yttrium molybdate (Pba2) by r2SCANh -> cell volume per atom 16.6 A^3/atom [measured: volume 16.54 Å³/atom (293 K, diffraction)]
KCu3Te3 (R-3) by r2SCAN meta-GGA -> G 10 GPa, E 27 GPa
Ti4Ir3 (11-1) surface (P-1) by r2SCAN meta-GGA -> work function φ 3.73 eV
Ba9Bi4H (I4/m) by r2SCAN+rVV10 (remark: the magnetic order is undecided) -> magnetic moment per atom 0.07 Bohr magnetons per atom
Sc2Ni3 (Cmce) by r2SCAN meta-GGA -> G 36 GPa, E 100 GPa
NbSb (Cmcm) by Eliashberg theory (on r2SCAN's linear response, with PBEsol's spin-orbit correction) -> Sommerfeld coefficient γ (r2SCAN, SOC-corrected where applicable) 3.02 mJ/(mol K²), Tc (anisotropic Eliashberg, r2SCAN, any SOC correction included) 0.6 K, electron-phonon coupling constant 0.44, isotropic Migdal–Eliashberg critical temperature 0.5 K, intrinsic London penetration depth from r²SCAN, with any correction for spin-orbit coupling 95 nm, intrinsic coherence length ξ0 (r²SCAN, SOC-corrected where applicable) 606 nm
K2Ti4O9 (C2/m) by r2SCAN meta-GGA -> electronic contribution to the dielectric constant from r2SCAN 4.11
rock salt strontium monoxide (Fm-3m) by r2SCAN meta-GGA -> highest principal lattice thermal conductivity (LTC) at 300 K from an r2SCAN phonon BTE calculation 13.47 W/(m K)
Bi2TiO5 (Cmc21) by PBE0 -> magnetic moment per atom 0.00 Bohr magnetons per atom
MgHgS2 (P-4m2) by r2SCAN+rVV10 -> G 16 GPa, E 45 GPa
Hg7In (Fm-3m) by r2SCAN meta-GGA -> theoretical VBM–CBM gap 0.00 eV
UCo2Ge2 (I4/mmm) by r2SCAN meta-GGA -> density 10.39 g/cc, ΔE vs. competing phases -89 meV per atom, E_coh 4.94 eV per atom, DOS(EF) 0.49 per eV per atom
Zr2ZnIn3 (Cmmm) by r2SCAN with the coupling to phonons -> Sommerfeld coefficient γ (r2SCAN, SOC-corrected where applicable) 7.57 mJ/(mol K²)
GdBi (Fm-3m) by r2SCAN meta-GGA -> E_form -1.09 eV per atom
MgPd5P (P4/mmm) by r2SCAN meta-GGA -> density 9.25 g/cc, ΔE vs. competing phases -50 meV per atom, E_coh 4.26 eV per atom, DOS(EF) 0.26 per eV per atom
MgGa2SnAs4 (I-42m), carriers: electrons by HSE06 hybrid DFT -> HSE06 electron effective mass along the lightest direction 0.08 m₀, me* (HSE06, heaviest direction) 0.08 m₀, assured DOS mass md* for electrons from HSE06 0.08 m₀, electron Fermi-surface complexity factor calculated with the HSE06 hybrid functional 0.9, assured n-type complexity factor calculated with the HSE06 hybrid functional 0.9, minimum vertical separation between the two lowest conduction bands near the CBM (HSE06) 0.82 eV